LaCrO3 (Pnma) by r2SCAN+rVV10 → highest magnetic moment on any atom 2.31 μB, magnetic polarization J 0.00 T, energy change from FM to the most stable non-FM ordering -86 meV per magnetic atom; vs expt.: ordered moment 2.8 μB (for Cr, give or take 0.2)
NbMg2N3 (C2/c), (10-1) facet by DFT (r2SCAN) → ionisation energy 4.55 eV
MgSnBi2 (I-42d) by r2SCAN+rVV10 → formation energy from the elements -0.03 eV per atom
dihafnium silicide (I4/mcm) by DFT (r2SCAN) → mean surface energy of the equilibrium morphology 2.303 J/m², flatness of the equilibrium crystal shape 1.04, elongation of the Wulff shape 1, Wulff shape sphericity Ψ 0.96, ΔE_f (5 nm particle) -0.455 eV per atom
Ta2HfTe6 (C2/m) by r2SCAN+D4 → volume per atom 28.8 A^3/atom
TaScC (Pmmn), (001) facet by DFT (r2SCAN) → specific surface energy 1.26 J/m²
Mn7ZnN2 (P4/mmm), (100) surface by DFT (r2SCAN) → specific surface energy 1.38 J/m²
SrHgSiSe4 (Ama2), As on Se's site by the study of a defect (r2SCAN+rVV10, along one configuration coordinate) → HR factor of the defect 18.3, room-temperature spectral width of the acceptor emission 0.36 eV